First-principles data

With r²SCAN, we obtain for monoclinic Sm2Mo2C3 (C2/m) a volume of 15.5 Å3/atom.
Experimentally, Ca4Al6O13 (I-43m) has a volume of 15.12 Å³/atom (diffraction). Calculations on sodalite-type Ca4Al6O13 with HSE06 yield a volume of 14.8 Å3/atom.
Calculations on C14 Laves phase KAg2 with r²SCAN yield a volume of 24.1 Å3/atom.
With r²SCAN, we obtain for trigonal Hf4Al2CN (P-3m1) a volume of 16.1 Å3/atom.
Calculations on tetragonal Cu2TaPdTe4 (P-42m) with r2SCAN+rVV10 yield a volume of 26.1 Å3/atom.
Calculations on cubic Ba2Sr6Ni (Fm-3m) with PBEsol yield a volume of 48.1 Å3/atom.
Calculations on monoclinic CaMnI4 (C2/m) with r2SCAN+rVV10 yield a volume of 36.8 Å3/atom.
Calculations on FePt8Ga7Sn8 (F-43m) with r²SCAN yield a volume of 19.9 Å3/atom.
Calculations on Fe3Co4Si (I4/mmm) with r²SCAN yield a volume of 11.2 Å3/atom.
Calculations on tetragonal Sr5Bi3N (I4/mcm) with r2SCAN+rVV10 yield a volume of 33.4 Å3/atom.
Calculations on monoclinic CaZr4O9 (C2/m) with r²SCAN yield a volume of 12.4 Å3/atom.
Calculations on tetragonal ThScRh8B8 (P-4m2) with r²SCAN yield a volume of 11.7 Å3/atom.